{"formula": "orthorhombic silicon diselenide", "sg": "Ibam, orthorhombic", "xc": "revPBE", "remark": "it relaxed far from the starting structure", "V/N [A^3/atom]": 57.5, "observed": "volume = 28.28 Å³/atom (diffraction)"}
{"formula": "rhodochrosite (MnCO3)", "sg": "R-3c", "xc": "PBE+U", "a-axis lattice constant [Å]": 4.847, "cell length c [Å]": 15.974, "observed": "a = 4.75, c = 15.65 Å (G0_1 (calcite type))"}
{"formula": "1T-hafnium ditelluride", "xc": "PBE0", "ΔH_f [eV per atom]": -1.02}
{"formula": "Ir₂Ce", "sg": "Fd3̄m, cubic", "xc": "DFT-PBEsol", "V/N [A^3/atom]": 17.8}
{"formula": "cubic Laves phase Rh₂La", "xc": "DFT-PBEsol", "ΔH_f [eV per atom]": -0.67}
{"formula": "perovskite potassium copper trifluoride", "sg": "I4/mcm, tetragonal", "xc": "r2SCAN-L", "ΔH_f [eV per atom]": -2.27}
{"formula": "Ruddlesden-Popper strontium orthotitanate", "xc": "r2SCAN+rVV10", "V/N [A^3/atom]": 13.5, "observed": "volume = 13.58 Å³/atom (diffraction)"}
{"formula": "ytterbium (Yb)", "sg": "Fm3̄m, cubic", "xc": "DFT-PBE", "speed of sound for longitudinal waves [km/s]": 2.15, "S-wave velocity V_S [km/s]": 1.27, "Debye temperature θ_D [K]": 118, "observed": "Yb (fcc, Fm-3m): longitudinal speed of sound = 1.82 km/s; Yb (phase not stated): Debye temperature = 120 K (calorimetric, low-temperature limit)"}
{"formula": "fcc elemental silver", "xc": "r2SCAN+D4", "speed of sound for longitudinal waves [km/s]": 3.80, "S-wave velocity V_S [km/s]": 1.73, "Debye temperature θ_D [K]": 222, "observed": "longitudinal speed of sound = 3650 m/s, or 3.65 km/s (298 K), transverse speed of sound = 1590 m/s (from measured elastic properties), Debye temperature = 215 K (representative value)"}
{"formula": "B2 rhodium aluminide", "sg": "Pm3̄m, cubic", "xc": "DFT-PBEsol", "V/N [A^3/atom]": 13.1}
{"formula": "C14 Cr₂Ti", "xc": "DFT-r2SCAN", "V/N [A^3/atom]": 13.3, "observed": "volume = 14.05 Å³/atom (diffraction)"}
{"formula": "carobbiite (potassium fluoride)", "xc": "revTPSS", "a-axis lattice constant [Å]": 5.390, "observed": "a = 5.35 Å (experimental value quoted from Bührer)"}
{"formula": "LaVI5O16", "sg": "P21/c", "xc": "DFT-PBE", "ΔH_f [eV per atom]": -0.93}
{"formula": "α-tin", "xc": "BLYP", "remark": "without LO-TO splitting", "highest optical phonon frequency at Γ [cm^-1]": 158, "observed": "Sn (alpha (diamond cubic), Fd-3m): highest zone-centre phonon = 196.7 cm⁻¹ (film, 300 K, Raman mapping)"}
{"formula": "cesium hexafluorohafnate (Cs₂HfF₆)", "sg": "P3̄m1, trigonal", "xc": "PBE0", "V/N [A^3/atom]": 20.5, "observed": "volume = 19.65 Å³/atom (diffraction)"}
{"formula": "LuCd₄O₁₀B₃", "sg": "Cm, monoclinic", "xc": "HSE06+D3", "a-axis lattice constant [Å]": 7.869, "unit cell dimension b [Å]": 15.627, "cell length c [Å]": 3.427, "∠(a, c) [degrees]": 99.70}
{"formula": "chromium difluoride (CrF₂)", "sg": "P2₁/c, monoclinic", "xc": "r2SCAN-L", "V/N [A^3/atom]": 13.3, "observed": "volume = 12.96 Å³/atom (diffraction)"}
{"formula": "NaInTe2", "sg": "I4/mcm", "xc": "PBE0", "calculated energy gap [eV]": 2.05}
{"formula": "ferrous iodide (FeI₂)", "sg": "P3̄m1, trigonal", "xc": "DFT-PBE", "ΔH_f [eV per atom]": -0.10, "observed": "formation enthalpy = -118 kJ/mol (at 298 K, by solution calorimetry)"}
{"formula": "paraelectric antimony sulfide iodide", "sg": "Pnma, orthorhombic", "xc": "r2SCAN+D3", "static relative permittivity": 134.0, "observed": "SbSI (phase not stated): static permittivity = 2000 (273 K, at 100 kHz)"}
{"formula": "rock-salt strontium sulphide", "case": "on the r2SCAN+rVV10 structure", "xc": "G0W0 from PBE", "calculated energy gap [eV]": 4.13, "observed": "band gap = 4.1 eV"}
{"formula": "orthorhombic copper cadmium germanium sulfide", "case": "on the r2SCAN structure", "xc": "CAM-B3LYP", "calculated smallest direct gap [eV]": 4.36, "observed": "band gap = 2.05 eV (orthorhombic)"}
{"formula": "copper metaborate CuB₂O₄", "xc": "RPBE", "calculated smallest direct gap [eV]": 0.84, "observed": "band gap = 4.0 eV (tetragonal, single crystal, optical absorption)"}
{"formula": "vacancy-ordered double perovskite Cs2TeBr6", "sg": "Fm-3m", "xc": "AM05", "a-axis lattice constant [Å]": 11.236, "observed": "a = 10.888 Å (diffraction)"}
{"formula": "ErAG garnet", "xc": "HSE06+D3", "remark": "4f levels left out", "calculated energy gap [eV]": 6.48}
{"formula": "rhombohedral antimony", "xc": "rVV10", "a-axis lattice constant [Å]": 4.425, "cell length c [Å]": 11.678, "observed": "a = 4.309, c = 11.273 Å (298 K)"}
{"formula": "CuAs2O4", "sg": "P42/mbc", "xc": "BEEF-vdW", "bulk modulus B [GPa]": 16}
{"formula": "Heusler SnVFe₂", "xc": "optB86b-vdW", "a-axis lattice constant [Å]": 5.966, "observed": "a = 5.959 Å (diffraction)"}
{"formula": "lanthanum tritelluride (LaTe₃)", "sg": "Cmcm, orthorhombic", "xc": "r2SCANh", "V/N [A^3/atom]": 33.2}
{"formula": "LuLa₃Se₆", "sg": "Pnnm, orthorhombic", "xc": "r2SCAN0", "V/N [A^3/atom]": 27.3, "observed": "volume = 26.68 Å³/atom (193 K, diffraction)"}
{"formula": "orthorhombic beryllium silicon nitride", "xc": "r2SCAN+rVV10", "ΔH_f [eV per atom]": -1.46}
{"formula": "AuRbI₃", "sg": "C2/m, monoclinic", "xc": "vdW-DF-cx", "V/N [A^3/atom]": 39.3, "observed": "volume = 40.85 Å³/atom (295 K, diffraction)"}